{"formula": "spinel MnFe2O4", "sg": "Fd-3m, cubic", "xc": "PBE+U", "a-axis length [Å]": 8.626, "measured": "a = 8.52 Å (spinel)"}
{"formula": "Lu2FeB2C2", "sg": "Ibam, orthorhombic", "xc": "PBE", "a-axis length [Å]": 7.648, "b [Å]": 9.645, "cell length c [Å]": 5.044}
{"formula": "InGaNAs", "sg": "R3m, rhombohedral", "xc": "PBE", "a-axis length [Å]": 3.713, "cell length c [Å]": 19.84, "density [g cm⁻³]": 5.751, "average nearest-neighbor distance ⟨dNN⟩ [Å]": 2.274, "minimum first-shell coordination distance d_min of As [Å]": 2.535, "longest As bond length in the first coordination shell [Å]": 2.571}
{"formula": "HfPtSe4", "sg": "P2/m, monoclinic", "case": "(100) biaxial strain, ε = -1%", "xc": "PBE+D3(BJ)", "a-axis length [Å]": 5.946, "b [Å]": 3.703, "cell length c [Å]": 6.040, "density [g cm⁻³]": 8.615, "average nearest-neighbor distance ⟨dNN⟩ [Å]": 2.572, "minimum first-shell coordination distance d_min of Hf [Å]": 2.644}
{"formula": "ordered Ge0.25Si0.75", "sg": "P3m1, trigonal", "case": "(0001) biaxial strain, ε = +1.2%", "xc": "PBEsol", "a-axis length [Å]": 3.908, "cell length c [Å]": 6.353, "density [g cm⁻³]": 3.100, "average nearest-neighbor distance ⟨dNN⟩ [Å]": 2.378, "minimum first-shell coordination distance d_min of Si [Å]": 2.366, "longest Si bond length in the first coordination shell [Å]": 2.415}
{"formula": "LaAlGe", "sg": "I41md, tetragonal", "xc": "r2SCAN", "a-axis length [Å]": 4.373, "cell length c [Å]": 14.75, "density [g cm⁻³]": 5.616, "average nearest-neighbor distance ⟨dNN⟩ [Å]": 2.738, "measured": "a = 4.334, c = 14.81 Å (LaPtSi-type tetragonal, single crystal, 250 K, single-crystal x-ray diffraction)"}
{"formula": "K3InCl6", "sg": "Fm-3m, cubic", "case": "pressurized to 3 GPa", "xc": "r2SCAN", "a-axis length [Å]": 10.45, "density [g cm⁻³]": 2.590, "average nearest-neighbor distance ⟨dNN⟩ [Å]": 2.739, "minimum first-shell coordination distance d_min of K [Å]": 2.762, "longest K bond length in the first coordination shell [Å]": 3.697, "volume strain εV [%]": -10.33}
{"formula": "Zr3MnO8", "sg": "Fmm2, orthorhombic", "xc": "PBE+U", "a-axis length [Å]": 6.796, "b [Å]": 7.544, "cell length c [Å]": 10.45}
{"formula": "Pb4SnSe5", "sg": "I4/mmm", "case": "-1.2% biaxial strain in the (001) plane", "xc": "PBEsol", "a-axis length [Å]": 4.240, "cell length c [Å]": 30.46, "density [g cm⁻³]": 8.140, "average nearest-neighbor distance ⟨dNN⟩ [Å]": 2.995, "minimum first-shell coordination distance d_min of Sn [Å]": 2.987, "longest Sn bond length in the first coordination shell [Å]": 2.998}
{"formula": "Hf2ZrC2N", "sg": "P3m1", "case": "+2.4% biaxial strain in the (0001) plane", "xc": "PBE", "a-axis length [Å]": 3.356, "cell length c [Å]": 7.929, "density [g cm⁻³]": 10.44, "average nearest-neighbor distance ⟨dNN⟩ [Å]": 2.324, "minimum first-shell coordination distance d_min of C [Å]": 2.301, "longest C bond length in the first coordination shell [Å]": 2.368}
{"formula": "ordered Zr0.125Hf0.875Si", "sg": "Pmmm, orthorhombic", "case": "pressurized to 4 GPa", "xc": "r2SCAN", "a-axis length [Å]": 3.840, "b [Å]": 7.591, "cell length c [Å]": 9.294, "density [g cm⁻³]": 9.595, "average nearest-neighbor distance ⟨dNN⟩ [Å]": 2.697, "minimum first-shell coordination distance d_min of Zr [Å]": 2.710}
{"formula": "Ga5BP6", "sg": "Cm, monoclinic", "xc": "PBEsol", "a-axis length [Å]": 6.462, "b [Å]": 11.21, "cell length c [Å]": 6.463, "density [g cm⁻³]": 4.097, "average nearest-neighbor distance ⟨dNN⟩ [Å]": 2.189, "β angle of the conventional unit cell [degrees]": 109.3}